Computed values

B26IrN27 in Cm by r²SCAN+rVV10 -> density 2.96 g/cm³, energy above competing phases 87 meV/atom, cohesive energy 6.84 eV/atom
AgCuHgSnTe4 in I-4 by HSE06+D3 -> volume 30.4 Å³/atom
Ag2BeGeS4 in I-4, (121) surface plane by r²SCAN -> surface energy 0.51 J/m2
BBaF2GaO3 in P63/m by an estimate of Ce³⁺'s light (r²SCAN+U ΔSCF and a learned potential's force constants) -> estimated Stokes shift of Ce³⁺ 0.34 eV, estimated width of each of Ce³⁺'s two emission bands at 300 K 228 meV
Pt13B2 in P-1, interstitial Fe by r²SCAN (remark: with the framework broken) -> binding energy of one added Fe atom -1.28 eV
Co2Te3O8 in C2/c, (111) surface by r²SCAN -> ionization potential 4.86 eV
In4Ni2Sc3 in P-6 by r²SCAN -> magnetic moment 0.00 μB/atom
As3Be2PSi2 in C2 by r²SCAN -> formation energy -0.33 eV/atom
CaZrSb in I4/mmm by r²SCAN -> bulk modulus 57 GPa
Cd4S5Zn in Cmc21 by r²SCAN -> shear modulus 20 GPa, Young's modulus 53 GPa
O3PaTl in Pm-3m by r²SCAN -> density-of-states mass of the electrons 4.85 mₑ, density-of-states mass of the holes 1.79 mₑ, electrons' least distance to the next band, among the states near their edge 0.31 eV, electron mass in the lightest direction 2.60 mₑ, electron mass in the heaviest direction 2.60 mₑ, distance from the electrons' edge to the other spin's 0.00 eV
ZrTaNi6 in P-6m2, (30-31) surface, no spin by r²SCAN -> surface energy 2.50 J/m2
AgCd2AlO4 in I-42m by HSE06 with spin-orbit coupling where it matters, at 300 K -> density-of-states mass of the electrons in HSE06 0.28 mₑ
Ir3Zn in Imm2, (001) surface plane by r²SCAN -> surface energy 2.17 J/m2
O6ThY3 in P21/m by r²SCAN -> density 6.93 g/cm³, energy above competing phases 124 meV/atom, cohesive energy 7.26 eV/atom, states at Fermi level 0.10 per eV per atom
M-neodymium tantalate, (010) surface plane by r²SCAN+rVV10 (remark: 4f levels left out) -> semilocal electron affinity 2.84 eV, semilocal ionisation energy 7.43 eV